Calculated properties

With DFT (PBEsol), we obtain for a rock-salt scandium nitride(001) slab in Fm-3m, no. 225 (4.5 Å thick film) a computed band gap of 0.43 eV. In experiments on bulk ScN (Fm-3m), the band gap is 0.9 eV.

Calculations on SnGeSbGaTe<sub>5</sub> in P3m1, no. 156 with rVV10 yield an E<sub>form</sub> of -0.15 eV/atom.

With PET-OMat-S (machine-learned potential), we obtain for the (11-20) surface of CoAl3 in R-3m (4.2 Å film) a surface formation energy of 1.37 J/m².

With PBE+D3(BJ), we obtain for a sheet of Bi3SbTe6 in Cm (2 layers) (remark: doubtful) an E<sub>vac</sub> − E<sub>VBM</sub> of 4.90 eV.

With DFT (PBE), we obtain for SrAl2Ga2 in I4/mmm a D<sub>calc</sub> of 4.300 g/cm3, an average nearest-neighbor distance of 2.775 Å, a lattice parameter along the a axis of 4.404 Å, a c-axis length of 11.19 Å, an average distance from Al to its 4 nearest neighbors of 2.668 Å and an average distance from Ga to its 4 nearest neighbors of 2.647 Å.

Calculations on SnSi<sub>2</sub>Ge in P3m1, no. 156 with PET-OMat-S (machine-learned potential) yield a mean atomic volume of 24.9 Å³ per atom.

With DFT (PBEsol), we obtain for an alpha-hafnium(10-10) slab (16.4 Å thick film) a work function Φ of 3.99 eV. As measured, Hf (P63/mmc) has a work function of 3.9 eV (commercially pure, 0.2-3% Zr).

With DFT-LDA, we obtain for a freestanding sheet of CdPSe<sub>3</sub> in R-3, no. 148 (number of layers: 2) an E<sub>vac</sub> − E<sub>VBM</sub> of 5.87 eV.

With DFT (PBEsol), we obtain for an arsenic-on-silicon substitution (site 1 of 3) in Fe<sub>2</sub>GeSi in P-6m2, no. 187 (1/9 substitution) a lattice parameter along the a axis of 4.877 Å, a c-axis length of 7.685 Å, an average distance from the dopant site to its 6 nearest neighbors of 2.378 Å and a relative change in volume per atom of 0.410 %.

Calculations on a chromium-on-vanadium substitution in ScVSi<sub>2</sub>S<sub>2</sub> in P4mm, no. 99 (1/4 substitution) with DFT (PBE) yield a mean density of states in a window of roughly ±0.4 eV centred on E<sub>F</sub> of 0.415 states/eV per atom, a spin polarization around the Fermi energy of 33.84 %, a total spin magnetic moment of the cell of 3.729 Bohr magnetons and a largest local magnetic moment (spin contribution) of 2.198 Bohr magnetons.

With PET-MAD-S 1.6 (machine-learned potential), we obtain for barium disilicide in I4<sub>1</sub>/amd, no. 141 a mean atomic volume of 25.9 Å³ per atom. In the lab, BaSi2 (P-3m1) shows a volume of 25.20 Å³/atom (diffraction).

With DFT (PBEsol), we obtain for a neutral calcium-site vacancy in orthorhombic calcium fluoride (calculated in a cell of 24 atoms) an average displacement of first-nearest-neighbor atoms away from the defect site of 0.140 Å and a max. displacement of host atoms of 0.407 Å.

With PBE+D3(BJ), we obtain for neutral interstitial platinum in moncheite (platinum ditelluride) (calculated in a cell of 27 atoms) a max. displacement of host atoms of 0.209 Å.

Calculations on a GaAl<sub>4</sub>P<sub>3</sub>As<sub>2</sub>(100) slab in Imm2, no. 44 (5.9 Å thick film) with PET-MAD-S 1.6 (machine-learned potential) yield a surface formation energy of 0.95 J/m².

Calculations on a NaCl-type yttrium antimonide(110) slab (10.8 Å thick film) with optB88-vdW yield a surface formation energy of 1.26 J/m².

With PBE0@PBE, we obtain for B3 zinc oxide a computed maximum gap around the Fermi energy of 3.087 eV and a computed gap between the highest occupied and lowest unoccupied levels of 3.087 eV. Experiment gives it a band gap of 3.27 eV (zinc blende).